First-principles data

Q: What does r2SCAN meta-GGA give for LiCoCl3 (R3c, no. 161)?
A: The largest altermagnetic splitting is 0.14 eV and the lead of the best altermagnetic order over the best other is 13.4 meV per magnetic atom.

Q: What does r2SCAN meta-GGA give for Sc4NiSi5 (Pmmn, no. 59)?
A: The density is 3.76 g/cm³, the energy above competing phases is 7 meV/atom, the cohesive energy is 5.23 eV/atom and the states at Fermi level is 0.40 per eV per atom.

Q: What does HSE06 hybrid DFT give for CaFe2O4 (Cmc2_1, no. 36)?
A: The largest atomic moment is 3.70 μB, the magnetisation is 0.00 T and the lead of parallel spins over the best other order is -291 meV per magnetic atom.
In the lab, CaFe2O4 (Pnma) shows an ordered moment of 4 μB (for Fe, 4.2 K).

Task: estimate the r2SCAN meta-GGA result for cubic MgZrF6.
Answer: bulk modulus 82 GPa

Q: What does DFT (PBE) give for BiSI (Pnma, no. 62)?
A: The formation energy is -0.42 eV/atom.
In the lab, it shows a formation enthalpy of -121.7 kJ/mol, or -0.4204 eV/atom (powder, 298 K, EMF of concentration cells).

Q: What does DFT (PBE) give for Li3Al (P6_3/mmc, no. 194)?
A: The density is 1.16 g/cm³, the energy above competing phases is 68 meV/atom, the cohesive energy is 2.13 eV/atom and the states at Fermi level is 0.47 per eV per atom.

Task: estimate the PBEsol+DMFT at 600 K result for Li2MnSiO4 (Pmn2_1, no. 31) (double counting: following, kelvin: 600).
Answer: magnetic ions' share of the states at the poorer edge of the gap by DMFT, taken as 0 if there is no gap or a wide band sets it 0.0 % and mean lasting moment of the Mn atoms by DMFT 4.8 μB

Task: estimate the r2SCAN+U result for BiMnTeO6 (C2, no. 5).
Answer: largest atomic moment 3.35 μB, magnetisation 0.39 T and lead of parallel spins over the best other order 1 meV per magnetic atom

Q: What does r2SCAN meta-GGA give for VMo2P3 (P-6m2)?
A: The volume is 14.0 Å³/atom.

Q: What does r2SCAN+D4 give for BiBr (C2/m, no. 12)?
A: The density is 6.42 g/cm³ and the energy above competing phases is 32 meV/atom.

Task: estimate the the RPA on the volume (on PBEsol's orbitals) result for NaCuV2O6 (R3).
Answer: volume by the RPA 10.35 Å³ per atom

Task: estimate the r2SCAN meta-GGA result for FeCoB2 (P2_1/m, no. 11).
Answer: volume 7.8 Å³/atom

Task: estimate the r2SCAN meta-GGA result for VF3 (Pm-3m, no. 221).
Answer: calculated band gap 0.00 eV

Task: estimate the r2SCAN+rVV10 result for NiZrS2 (C2/m, no. 12).
Answer: density 5.25 g/cm³, cohesive energy 5.61 eV/atom and states at Fermi level 0.06 per eV per atom

Q: What does r2SCAN meta-GGA give for ordered Na0.25Li0.75N (Pmma, no. 51) (spin polarisation off)?
A: The density is 1.93 g/cm³, the cohesive energy is 3.40 eV/atom and the states at Fermi level is 0.20 per eV per atom.

Task: estimate the DFT (PBE) result for YScAl2O6 (C2/c).
Answer: magnetic moment 0.00 μB/atom

Q: What does DFT (PBE) give for Ce2ScCo6 (P-3m1) (no spin)?
A: The density is 8.75 g/cm³, the cohesive energy is 5.03 eV/atom and the states at Fermi level is 1.57 per eV per atom.

Task: estimate the DFT (PBE) result for TbNi2Ga (Pmma, no. 51).
Answer: volume 16.5 Å³/atom

Q: What does r2SCAN meta-GGA give for Lu2Se3 (Pnma)?
A: The density is 8.36 g/cm³, the energy above competing phases is 87 meV/atom and the cohesive energy is 5.26 eV/atom.

Task: estimate the r2SCAN+D4 result for BiBr3 (P2_1/c, no. 14).
Answer: formation energy -0.80 eV/atom
In experiments on it, the formation enthalpy is -276 kJ/mol (298 K).

Task: estimate the PBEsol+DMFT at 600 K result for K2MnV2O7 (P-421m) (double counting: following, kelvin: 600).
Answer: magnetic ions' share of the states at the poorer edge of that gap 0.0 %

Q: What does r2SCAN+U give for orthorhombic LaFeO3 (Pnma, no. 62)?
A: The volume is 12.2 Å³/atom.
Measurements on it find a volume of 12.10 Å³/atom (50 K, diffraction).

Q: What does HSE06 hybrid DFT give for LiCaBi (P-62m, no. 189)?
A: The magnetic moment is 0.00 μB/atom.

Task: estimate the r2SCAN meta-GGA result for ordered BaMg0.5Zn0.5Ge (P-4m2, no. 115).
Answer: density 5.13 g/cm³, energy above competing phases 35 meV/atom, cohesive energy 3.09 eV/atom and states at Fermi level 0.11 per eV per atom